Simulation summary

Co3B (space group P-3m1) / PET-OMat-S (machine-learned potential) / elastic constant C44 88.84 GPa / Poisson's ratio (Voigt–Reuss–Hill average) 0.355 / longitudinal acoustic velocity (polycrystalline average) 5.866 km/s / polycrystalline transverse sound velocity 2.780 km/s / Θ_D (elastic) 438.2 K [measured: Co3B (Pnma): Debye temperature = 345 K (calorimetric, low-temperature specific heat); Co3B (amorphous): Poisson's ratio = 0.34 (293 K)]
WZ InP / HSE06+D3(BJ) / calculated direct band gap 1.281 eV [measured: InP (P63mc): band gap = 1.42 eV (nanostructure, 300 K, photoluminescence)]
MgPb4S3Se2 (space group Cm, No. 8), strained +4.5% in shear between [001] and [010] / r2SCAN meta-GGA / mean NN distance 2.766 Å / smallest first-neighbour distance of sulfur 2.629 Å / maximum distance from S to its first-shell neighbors 3.267 Å
NaCl-type HfC, +2% (001) biaxial strain / PET-OMAD-S (machine-learned potential) (remark: without LO-TO splitting) / maximum zone-center phonon frequency (no LO-TO splitting) 426 1/cm
TaW (space group Cmmm, No. 65) / DFT (PBE) / DOS at the Fermi level 0.774 states/eV per atom / Fermi-surface average of v_F 6.234 10⁵ m/s
ordered Hg0.5Zn0.5S (space group P6_3mc, No. 186) / GLLB-SC / conduction-band effective mass 0.11 m0
WSeTe (space group Pm) / PBE+D3(BJ) / smallest first-neighbour distance of tellurium 2.702 Å / maximum distance from Te to its first-shell neighbors 2.819 Å
cubic Rb2SiF6 (space group Fm-3m), +1% uniaxial strain along [001], other dimensions held / HSE06 hybrid DFT / calculated VBM–CBM gap 9.07 eV
GaN5O14 (space group I-4, No. 82), +1.5% (001) biaxial strain / r2SCAN+D3(BJ) / cell parameter a 9.325 Å / c-axis lattice parameter 5.678 Å / mass density 2.447 g/cm³ / mean NN distance 1.266 Å / smallest first-neighbour distance of gallium 1.879 Å / maximum distance from Ga to its first-shell neighbors 1.879 Å [measured: unstrained GaN5O14 (I-4): a = 9.277, c = 6.115 Å (single crystal, 298 K, single-crystal X-ray diffraction)]
Pb2TiMoO6 (space group I4/m, No. 87) / DFT (PBEsol) / calculated VBM–CBM gap 0.00 eV
AgLaO2 (space group R-3m, No. 166) / DFT (PBEsol) (remark: without LO-TO splitting) / maximum zone-center phonon frequency (no LO-TO splitting) 394 1/cm
Cd6S5Te (space group P3m1, No. 156), -1.5% (0001) biaxial strain / DFT (PBE) / calculated VBM–CBM gap 0.00 eV